First-principles data

At the HSE06 level, V$_{2}$TiSi$_{2}$C$_{5}$ [P3m1, #156] (+1% biaxial strain in the (0001) plane) shows a calculated band gap of 0.00 eV. At the r2SCAN+D3(BJ) level, Te$_{2}$O$_{3}$F$_{2}$ [P-1, #2] (+1.2% uniaxial strain along [100]) shows a longest Te bond length in the first coordination shell of 2.461 Å and a mean transverse strain ε$_{trans}$ of -0.306 %. At the PBEsol level, YVOSe$_{2}$ [C2/m, #12] (spins alternating (001) planes) shows a density of electronic states g(E) within roughly 0.2 eV on either side of the Fermi level of 0.779 states/eV per atom, a largest atomic spin magnetic moment of 1.781 Bohr magnetons and a total energy referenced to the ferromagnetically initialised calculation of 37.17 meV per V atom. According to r2SCAN, Nb$_{7}$Ni [R-3m, #166] (+0.5% uniaxial strain along [11-20]) has a volume per atom of 17.1 A^3/atom. According to r2SCAN, CoPd [R-3m, #166] (at 10 GPa) has an a-axis lattice constant of 2.621 Å, a cell length c of 12.65 Å, a density of 10.95 g/cm3, a ⟨d$_{NN}$⟩ of 2.595 Å and a mean distance d$_{avg}$ of the 12 nearest atoms from the Pd site of 2.608 Å. According to PBEsol, Mg$_{2}$AgAu$_{3}$Zn$_{10}$ [Cm, #8] has a formation enthalpy of -0.16 eV atom⁻¹. At the HSE06@PBE level, ZrSnS$_{2}$Se$_{2}$ [P3m1, #156] (-1.2% biaxial strain in the (0001) plane) shows a calculated band gap of 1.21 eV. According to LDA, Zr$_{6}$CrAs$_{2}$ [P-62m, #189] (at 15 GPa) has a density of electronic states g(E) within roughly 0.2 eV on either side of the Fermi level of 0.738 states/eV per atom. At the r2SCAN+D3(BJ) level, Ta2ZrS2Se4 [P3m1] shows a formation enthalpy of -1.15 eV atom⁻¹. According to r2SCAN, Zr$_{2}$AgAuHg$_{4}$ [Amm2, #38] has a density of 13.20 g/cm3, a ⟨d$_{NN}$⟩ of 2.946 Å, an a-axis lattice constant of 4.753 Å, a lattice constant b of 6.314 Å, a cell length c of 10.81 Å and a mean distance d$_{avg}$ of the 11 nearest atoms from the Hg site of 3.056 Å. At the r2SCAN level, InGaPAs [Cm, #8] shows an a-axis lattice constant of 13.61 Å, a lattice constant b of 4.089 Å, a cell length c of 7.078 Å, a density of 4.976 g/cm3, a ⟨d$_{NN}$⟩ of 2.444 Å and a conventional unit-cell parameter β of 100.0 °. According to MACE-MPA-0 (machine-learned potential), Pt2NiCuAl6 [P3m1] has a formation enthalpy of -0.69 eV atom⁻¹. At the HISS level, Co2FePd [P4/nmm] shows a calculated band gap of 0.00 eV. According to r2SCAN, CuAuSn8 [C222] (+0.8% biaxial strain in the (010) plane) has a volume per atom of 24.8 A^3/atom. According to PBEsol, B$_{2}$CS [I-42d, #122] has a volume per atom of 8.7 A^3/atom. At the TASK level, Ba2LaAcO4Br2 [Amm2] (remark: doubtful) shows an effective mass of electrons of 0.77 m_0. Experiment gives C28H12F4N4O2S2 (P-1) a volume of 11.58 Å³/atom (298 K, diffraction). At the rVV10 level, C$_{28}$H$_{12}$F$_{4}$N$_{4}$O$_{2}$S$_{2}$ [P-1, #2] shows a volume per atom of 10.9 A^3/atom. According to HSE06, Hf$_{4}$MoN$_{4}$ [I4/m, #87] has a formation enthalpy of -1.48 eV atom⁻¹. At the PBEsol level, TaNbMo2 [Pmmm] (-3% biaxial strain in the (010) plane) shows a volume per atom of 15.8 A^3/atom. At the LDA level, HfTe$_{5}$ [Cmcm, #63] (remark: doubtful: it includes the strain energy of another functional's geometry) shows a formation enthalpy of -0.39 eV atom⁻¹. According to CHGNet 0.3.0 (machine-learned potential), Ni$_{3}$Ga [I4/mmm, #139] (remark: doubtful: it relaxed to a cell whose proportions differ from the given one's by over 8%) has a compression modulus of 174 GPa. At the r2SCAN0 level, MgCd$_{2}$Zn$_{2}$O$_{5}$ [Cm, #8] shows a calculated band gap of 2.98 eV. At the PET-OMAD-S (machine-learned potential) level, Cd2Sn2HgTe5 [Cm] shows a volume per atom of 28.3 A^3/atom. According to PET-OMat-S (machine-learned potential), MnFe$_{2}$Ge$_{3}$ [Cmmm, #65] has a wavenumber of the lowest-lying optical phonon at the Brillouin zone centre (negative if imaginary) of 139.7 cm-1. According to r2SCAN, AlBP$_{2}$ [R3m, #160] has a volume per atom of 15.9 A^3/atom. According to LDA, SnPt$_{3}$Te$_{8}$ [P-3m1, #164] (+2% biaxial strain in the (0001) plane) has a calculated band gap of 0.00 eV. According to MEAM (force field), MnCo$_{7}$ [Im-3m, #229] has a wavenumber of the lowest-lying optical phonon at the Brillouin zone centre (negative if imaginary) of 49.57 cm-1. According to WC, Cd$_{3}$HgS$_{2}$Te$_{2}$ [R3m, #160] has a volume per atom of 29.6 A^3/atom. At the PET-OMat-S (machine-learned potential) level, NbRuCoTi [F-43m, #216] (remark: not the ground state) shows a compression modulus of 192 GPa. At the HSE06 level, Pb4GeS5 [I4] (-0.8% biaxial strain in the (001) plane) shows a calculated minimum direct energy gap of 1.030 eV and a median optical transition energy E$_{med}$ of 3.464 eV. At the HSE06 level, CuSnBi [R-3m, #166] (at 1.5 GPa) shows a calculated band gap of 0.00 eV. According to LDA, Sr$_{4}$Te$_{3}$ [R-3m, #166] (-2.4% uniaxial strain along [1-100], other dimensions held) has an energy relative to the unstrained structure of 3.196 meV per atom and a σ (uniaxial, tension positive) of -1.131 GPa.